Mg3Nb6O11 [P-3m1], -0.75% biaxial strain in the (0001) plane by HSE06 => lattice constant a 5.979 Å, lattice constant c 7.481 Å, density 5.782 g/cm³, mean distance to the nearest neighbour 2.029 Å, shortest distance from O to its first shell of neighbours 1.966 Å, longest distance from O to its first shell of neighbours 2.205 Å; vs measured: unstrained Mg3Nb6O11 (P-3m1): a = 6.042, c = 7.468 Å (diffraction)
Sn₂HfSiO₈ [Pmmn] by SevenNet-0 (machine-learned potential) => shear modulus (Hill average) 102.4 GPa, Young's modulus (Hill average) 263.1 GPa, highest zone-centre vibration of the computed cell 798.6 cm⁻¹, Poisson's ratio (Hill average) 0.284, longitudinal speed of sound in a polycrystal 6.989 km/s, transverse speed of sound in a polycrystal 3.836 km/s
Co₂LaMgSb₂ [P3̄m1] by PBEsol => lowest optical phonon at the zone centre (negative if imaginary) 106.5 cm⁻¹
C₁₄H₈S₂ [P2₁/c], at p = 4 GPa by GW (G0W0 from PBEsol) => computed band gap 3.4 eV
SeS₂ (selenium disulfide) [P6₃/mmc] by r2SCAN+D3(BJ) => formation energy 0.6 eV/atom
Ba2Au3Ge [Imm2] by PBEsol => density 9.564 g/cm³, mean distance to the nearest neighbour 2.867 Å, lattice constant a 4.577 Å, lattice constant b 8.859 Å, lattice constant c 8.035 Å, mean distance from the Au site to its 3 nearest neighbours 2.703 Å
Cu₂Ti [Cmcm] by HSE06 => net magnetic moment 0.5 μB/atom
Ta2WMoSe8 [P-6m2], +1.6% uniaxial strain along [11-20], other dimensions held by SOGGA => density of states within about 0.4 eV of the Fermi level 0.369 states/eV per atom
high-temperature trivanadium pentoxide [C2/c], at p = 7.5 GPa by HSE06 => net magnetic moment 0.6 μB/atom
Ni₄PdPtCo₂ [Pmm2] by MACE-MPA-0 (machine-learned potential) => formation energy 0.0 eV/atom
Mg₂SiO₄ (magnesium orthosilicate) [P3̄m1], ε_biax = -1.6% in the (0001) plane by r2SCAN => hole mass (harmonic mean over directions) 3.494 m_e, energy relative to the unstrained cell 4.779 meV/atom, mean in-plane stress, positive in tension -4.326 GPa
AlLa₂Te [R3̄m] by PBEsol => elastic constant C13 46.43 GPa, elastic constant C33 79.73 GPa, elastic constant C44 45.94 GPa, Poisson's ratio (Hill average) 0.314, longitudinal speed of sound in a polycrystal 3.784 km/s, transverse speed of sound in a polycrystal 1.972 km/s